1. hexagonal ZnGa4ON4 (space group P6_3mc): Boltzmann equation in r²SCAN Wigner coherence term as a fraction of the total lattice thermal conductivity at 300 K (r2SCAN, Boltzmann transport) 0.22 %, lattice thermal conductivity anisotropy ratio κ_max/κ_min at 300 K (BTE, r2SCAN) 1.77, κ_lat along the lowest-conductivity axis (T = 300 K, BTE, r²SCAN) 49.67 W m-1 K-1, average relative linewidth ⟨Γ/ω⟩ at 300 K from the r2SCAN phonon Boltzmann equation 0.48 %, mean κ_lat at T = 300 K obtained by solving the phonon Boltzmann equation with r2SCAN force constants 75.26 W m-1 K-1, r²SCAN κl,avg at T = 300 K and grain size d = 20 nm 11.8 W m-1 K-1
2. luzonite-type In0.75Ga0.25As (space group P-43m): Boltzmann equation in r²SCAN+rVV10 Wigner coherence term as a fraction of the total lattice thermal conductivity at 300 K (r2SCAN, Boltzmann transport) 0.90 %, lattice thermal conductivity anisotropy ratio κ_max/κ_min at 300 K (BTE, r2SCAN) 1.00, κ_lat along the lowest-conductivity axis (T = 300 K, BTE, r²SCAN) 18.07 W m-1 K-1, average relative linewidth ⟨Γ/ω⟩ at 300 K from the r2SCAN phonon Boltzmann equation 1.00 %, average lattice thermal conductivity at 300 K (r2SCAN+rVV10) 18.1 W m-1 K-1; vs measured: In0.75Ga0.25As (alloy, F-43m): thermal conductivity 8 W/(m K) (polycrystal, 300 K)
3. monoclinic In3AsS3 (space group Cm): Boltzmann equation in r²SCAN+rVV10 Wigner coherence term as a fraction of the total lattice thermal conductivity at 300 K (r2SCAN, Boltzmann transport) 3.05 %, lattice thermal conductivity anisotropy ratio κ_max/κ_min at 300 K (BTE, r2SCAN) 2.96, κ_lat along the lowest-conductivity axis (T = 300 K, BTE, r²SCAN) 1.28 W m-1 K-1, average relative linewidth ⟨Γ/ω⟩ at 300 K from the r2SCAN phonon Boltzmann equation 2.41 %, mean κ_lat at T = 300 K obtained by solving the phonon Boltzmann equation with r2SCAN force constants 2.49 W m-1 K-1, average lattice thermal conductivity at 300 K for a grain size of 50 nm (r2SCAN+rVV10) 1.5 W m-1 K-1
4. orthorhombic OsAsS (space group Pbca): Boltzmann equation in r²SCAN+rVV10 Wigner coherence term as a fraction of the total lattice thermal conductivity at 300 K (r2SCAN, Boltzmann transport) 0.34 %, lattice thermal conductivity anisotropy ratio κ_max/κ_min at 300 K (BTE, r2SCAN) 1.15, κ_lat along the lowest-conductivity axis (T = 300 K, BTE, r²SCAN) 27.82 W m-1 K-1, average relative linewidth ⟨Γ/ω⟩ at 300 K from the r2SCAN phonon Boltzmann equation 0.26 %, average lattice thermal conductivity at 300 K (r2SCAN+rVV10) 29.8 W m-1 K-1
5. Li2ScMgSnSb (space group R3m): Boltzmann equation in r²SCAN Wigner coherence term as a fraction of the total lattice thermal conductivity at 300 K (r2SCAN, Boltzmann transport) 8.86 %, average relative linewidth ⟨Γ/ω⟩ at 300 K from the r2SCAN phonon Boltzmann equation 7.85 %
6. tetragonal MgCo2O4 (space group P4_122): Boltzmann equation in r²SCAN Wigner coherence term as a fraction of the total lattice thermal conductivity at 300 K (r2SCAN, Boltzmann transport) 1.54 %, average relative linewidth ⟨Γ/ω⟩ at 300 K from the r2SCAN phonon Boltzmann equation 0.58 %
7. rhombohedral Sr3LuBi3 (space group R3c): Boltzmann equation in r²SCAN+rVV10 Wigner coherence term as a fraction of the total lattice thermal conductivity at 300 K (r2SCAN, Boltzmann transport) 11.11 %, lattice thermal conductivity anisotropy ratio κ_max/κ_min at 300 K (BTE, r2SCAN) 1.17, κ_lat along the lowest-conductivity axis (T = 300 K, BTE, r²SCAN) 1.06 W m-1 K-1, average relative linewidth ⟨Γ/ω⟩ at 300 K from the r2SCAN phonon Boltzmann equation 1.61 %, mean κ_lat at T = 300 K obtained by solving the phonon Boltzmann equation with r2SCAN force constants 1.13 W m-1 K-1
8. tetragonal TcIrSi3 (space group P-4c2): Boltzmann equation in r²SCAN Wigner coherence term as a fraction of the total lattice thermal conductivity at 300 K (r2SCAN, Boltzmann transport) 9.00 %, lattice thermal conductivity anisotropy ratio κ_max/κ_min at 300 K (BTE, r2SCAN) 1.37, κ_lat along the lowest-conductivity axis (T = 300 K, BTE, r²SCAN) 3.64 W m-1 K-1, mean relative phonon linewidth at 300 K (r2SCAN) 2.9 %, directionally averaged lattice contribution to the thermal conductivity at 300 K (DFT, r2SCAN) 4.54 W m-1 K-1
9. monoclinic Mo2SiSe2S4 (space group C2/m): Boltzmann equation in r²SCAN+rVV10 Wigner coherence term as a fraction of the total lattice thermal conductivity at 300 K (r2SCAN, Boltzmann transport) 1.00 %, lattice thermal conductivity anisotropy ratio κ_max/κ_min at 300 K (BTE, r2SCAN) 36.05, κ_lat along the lowest-conductivity axis (T = 300 K, BTE, r²SCAN) 1.40 W m-1 K-1, average relative linewidth ⟨Γ/ω⟩ at 300 K from the r2SCAN phonon Boltzmann equation 0.50 %, average lattice thermal conductivity at 300 K (r2SCAN, dispersion-corrected for layered and chain structures) 31.5 W m-1 K-1
10. X2-Y2SiO5: Boltzmann equation in r²SCAN Wigner coherence term as a fraction of the total lattice thermal conductivity at 300 K (r2SCAN, Boltzmann transport) 12.74 %, lattice thermal conductivity anisotropy ratio κ_max/κ_min at 300 K (BTE, r2SCAN) 1.10, lattice thermal conductivity along the least conductive direction at 300 K (r2SCAN) 3.60 W m-1 K-1, average relative linewidth ⟨Γ/ω⟩ at 300 K from the r2SCAN phonon Boltzmann equation 1.77 %, mean κ_lat at T = 300 K obtained by solving the phonon Boltzmann equation with r2SCAN force constants 3.74 W m-1 K-1; vs measured: thermal conductivity 4.4 W/(m K) (295 K)
11. tetragonal BaLa2ZnS5 (space group I4/mcm): Boltzmann equation in r²SCAN Wigner coherence term as a fraction of the total lattice thermal conductivity at 300 K (r2SCAN, Boltzmann transport) 18.24 %, lattice thermal conductivity anisotropy ratio κ_max/κ_min at 300 K (BTE, r2SCAN) 1.01, κ_lat along the lowest-conductivity axis (T = 300 K, BTE, r²SCAN) 1.39 W m-1 K-1, average relative linewidth ⟨Γ/ω⟩ at 300 K from the r2SCAN phonon Boltzmann equation 3.43 %, mean κ_lat at T = 300 K obtained by solving the phonon Boltzmann equation with r2SCAN force constants 1.39 W m-1 K-1
12. hexagonal Ag2PdO3 (space group P6_3cm): Boltzmann equation in r²SCAN Wigner coherence term as a fraction of the total lattice thermal conductivity at 300 K (r2SCAN, Boltzmann transport) 6.63 %, lattice thermal conductivity anisotropy ratio κ_max/κ_min at 300 K (BTE, r2SCAN) 1.12, κ_lat along the lowest-conductivity axis (T = 300 K, BTE, r²SCAN) 3.00 W m-1 K-1, average relative linewidth ⟨Γ/ω⟩ at 300 K from the r2SCAN phonon Boltzmann equation 1.82 %, mean κ_lat at T = 300 K obtained by solving the phonon Boltzmann equation with r2SCAN force constants 3.13 W m-1 K-1